First-principles data

Task: estimate the PBE result for SrRuO3 (SRO) (space group I4/mcm, No. 140).
Answer: volume per atom 12 Å³ per atom
As measured, SrRuO3 (Pnma) has a volume of 12.08 Å³/atom (diffraction).

Task: estimate the optB88-vdW result for Mo3Te8W (space group Imm2, No. 44) (pressurized to 3 GPa).
Answer: volume per atom 25 Å³ per atom

Task: estimate the PET-MAD-S 1.6 (machine-learned potential) result for AlAs4In5P2 (space group Pm, No. 6).
Answer: volume per atom 26 Å³ per atom

Task: estimate the r²SCAN result for Na2NbO6Ta (space group Fm-3m, No. 225) (uniaxial strain ε = +1% along [110]).
Answer: volume per atom 12 Å³ per atom